HgBr2 [Cmc21]; HSE06; calculated band gap: 3.31 eV [observed: band gap 3.5 eV (end member of Hg(BrxI1-x)2)]
KAgV2O6 [C2/c]; HSE06; calculated band gap: 3.47 eV
W2Ir3B5 [Imm2]; r2SCAN; calculated band gap: 0.00 eV
Ca3SbCl3 [Pm-3m]; r²SCAN+rVV10; calculated band gap: 2.11 eV
Li2BaTa2O7 [I4/mmm]; r2SCAN; calculated band gap: 2.72 eV
FeAlF5 [Immm]; r²SCAN+U; calculated band gap: 3.80 eV
Cs2Te5 [Cmcm]; r2SCAN; calculated band gap: 0.65 eV
CsAgC2 [P42/mmc]; GW (G0W0 from r²SCAN); calculated band gap: 4.46 eV
SrMgZnN2 [P-3m1]; HSEsol; calculated band gap: 2.17 eV
GdS2 [P21/c]; r2SCAN; calculated band gap: 0.74 eV
TlInO2F2 [Fdd2]; r2SCAN; calculated band gap: 1.00 eV
Cs2PdCl4 [Immm]; HSEsol; calculated band gap: 3.57 eV
WO3 [P63]; HSE06; calculated band gap: 3.73 eV [observed: WO3 (phase not stated): band gap 2.6 eV (direct)]
RbKTe2 [P-62m]; HSE06; calculated band gap: 1.21 eV
LiScPb [F-43m]; r²SCANh; calculated band gap: 1.29 eV
K2AgCuO4 [Amm2]; r2SCAN; calculated band gap: 1.22 eV
Tl2Te5 [C2/m]; HSE06; calculated band gap: 0.08 eV
Li9SbAs2 [R-3m]; HSE06; calculated band gap: 1.42 eV
CaMg9O10 [Pmmm]; r2SCAN; calculated band gap: 5.27 eV
Li2PbSiS4 [I-42m]; HSE06; calculated band gap: 3.07 eV [observed: band gap 2.51 eV (tetragonal)]
Ruddlesden-Popper Sr3Fe2O7; r²SCAN+U; calculated band gap: 0.00 eV
CoSbS [Pca21]; r²SCAN+rVV10; calculated band gap: 0.73 eV [observed: CoSbS (Pbca): band gap 0.62 eV (single crystal, 10 K, absorption edge in optical conductivity)]
PbBi6Te10 [R-3m]; HSE06; calculated band gap: 0.84 eV
Li5AlO4 [Pmmn]; r2SCAN; calculated band gap: 5.76 eV